Pd4AsN7 in R3, no. 146 by vdW-DF3-opt2 -> calculated band-gap energy 0.00 eV
HfW2C2 in R-3m, no. 166 by GGA-PBEsol -> mean atomic volume 12.2 Å³/atom
α-Sr2VO4 in I4/mmm, no. 139 by r²SCAN+SOC -> average DOS within approximately ±0.2 eV of the Fermi level 0.283 states/eV per atom, largest local magnetic moment (spin contribution) 0.995 μB, maximum absolute site-resolved orbital moment m_orb 0.025 μB
CsKNa2Hg4P4 in I4mm, no. 107 by PET-OMAD-S (machine-learned potential) -> wavenumber of the lowest-lying optical phonon at the Brillouin zone centre (negative if imaginary) -27.99 1/cm
CuV2O6 in P-1, no. 2, -2.4% equibiaxial strain in (001) by GGA-PBEsol -> largest local magnetic moment (spin contribution) 0.563 μB, energy difference ΔE with respect to the unstrained lattice 5.126 meV per atom, mean in-plane normal stress in the tension-positive convention -2.497 GPa [observed: CuV2O6 (P-1): ordered moment = 0.72 μB (for Cu, assuming one of two possible magnetic structures, extrapolated to 0 K, by neutron diffraction, on a powder)]
Nb4Fe2NiPtSn4 in I-4, no. 82 by rSCAN (remark: doubtful: it includes the strain energy of another functional's geometry) -> formation energy from the elements -0.29 eV atom⁻¹
Ga7AlTe3Se5 in P3m1, at 2 GPa by HSE06+D3 -> a 3.833 Å, length of lattice vector c 31.84 Å, crystallographic density Dx 5.297 g/cm³, mean nearest-neighbour distance 2.475 Å, shortest bond length from Se to its first coordination sphere 2.457 Å, longest Se bond length in the first coordination shell 2.479 Å
SnGe2Si13 in P-42m, no. 111 by MACE-MPA-0 (machine-learned potential) -> formation energy from the elements 0.04 eV atom⁻¹